Comparing methods with experiment: volume

### Tl5Cu14Se10 (C2/m)
| source | value | notes |
|---|---|---|
| DFT (r2SCAN) | 20.04 Å³/atom | calculated |
| r2SCAN+rVV10 | 19.49 Å³/atom | calculated |
| measured | 20.10 Å³/atom | 293 K, diffraction |

### NaCuO2 (C2/m)
| source | value | notes |
|---|---|---|
| DFT-PBE | 12.2 Å³/atom | calculated |
| hybrid DFT (HSE06) | 11.55 Å³/atom | calculated |
| DFT-PBEsol | 11.55 Å³/atom | calculated |
| measured | 11.44 Å³/atom | diffraction |
| measured | 11.45 Å³/atom | diffraction |

### amarantite Fe2O(SO4)2·7H2O
| source | value | notes |
|---|---|---|
| r2SCAN+U+rVV10 | 9.49 Å³/atom | calculated |
| measured | 10.19 Å³/atom | diffraction |
| measured | 9.86 Å³/atom | 100 K, diffraction |

### CaMn2O4 (Pbcm)
| source | value | notes |
|---|---|---|
| PBE0 | 10.93 Å³/atom | calculated |
| DFT (r2SCAN) | 10.85 Å³/atom | calculated |
| DFT-PBE | 11.26 Å³/atom | calculated |
| measured | 10.84 Å³/atom | 280 K, diffraction |
| measured | 10.89 Å³/atom | 293 K, diffraction |
| measured | 10.82 Å³/atom | 20 K, diffraction |
| measured | 10.91 Å³/atom | 300 K, diffraction |